First-principles data

When Hf5AlN4 [I4/m, no. 87] (P = 6 GPa) is calculated with DFT (r2SCAN), the volume is 12.8 Å³ per atom.
We ran PET-OMat-S (machine-learned potential) on La2Ti4CoIr3 [Amm2, no. 38] and found that its volume is 19.7 Å³ per atom.
When ZrPdAuAl [Imm2, no. 44] is calculated with DFT (PBEsol), the volume is 17.0 Å³ per atom.
We ran hybrid DFT (HSE06) on Na5H4Cl [Immm] and found that its volume is 16.2 Å³ per atom.
When half-Heusler TiIrSb (P = 2 GPa) is calculated with SevenNet-0 (machine-learned potential), the volume is 19.3 Å³ per atom.
When La2Pd2O3N [Fmmm, no. 69] is calculated with DFT (PBEsol), the volume is 13.9 Å³ per atom.
We ran DFT (r2SCAN) on FeSi2 [P4/mmm] and found that its volume is 12.2 Å³ per atom. Experimentally, it has a volume of 12.47 Å³/atom (diffraction).
When Li2H4O2BrI [Pmm2] (-1% uniaxial strain along [001]) is calculated with r2SCAN+D3(BJ), the volume is 13.8 Å³ per atom.
When Ag2CdGeSe2Te2 [C2, no. 5] is calculated with PET-MAD-S 1.6 (machine-learned potential), the volume is 29.2 Å³ per atom.
We ran DFT (r2SCAN) on Sr3OTe2 [P-3m1, no. 164] and found that its volume is 29.8 Å³ per atom.
We ran PET-OMat-S (machine-learned potential) on Hf3MoC4 [Pmmm, no. 47] and found that its volume is 11.9 Å³ per atom.
We ran DFT (r2SCAN) on SrGa4O7 [C2/c] (+0.8% uniaxial strain along [001]) and found that its volume is 14.3 Å³ per atom. When unstrained SrGa4O7 (C2/c) is measured, the volume is 14.11 Å³/atom (diffraction).
We ran DFT (LDA) on InTaF6 [Fm-3m, no. 225] and found that its volume is 23.6 Å³ per atom.
When ZrNbP2 [R3m, no. 160] is calculated with DFT (PBEsol), the volume is 16.9 Å³ per atom.
We ran DFT (PBEsol) on CsLiMnTe2 [I-4m2, no. 119] (+0.8% (001) biaxial strain) (remark: not the ground state) and found that its volume is 31.2 Å³ per atom.
When ordered CdS0.25Se0.75 [Pm, no. 6] is calculated with revTPSS, the volume is 28.2 Å³ per atom.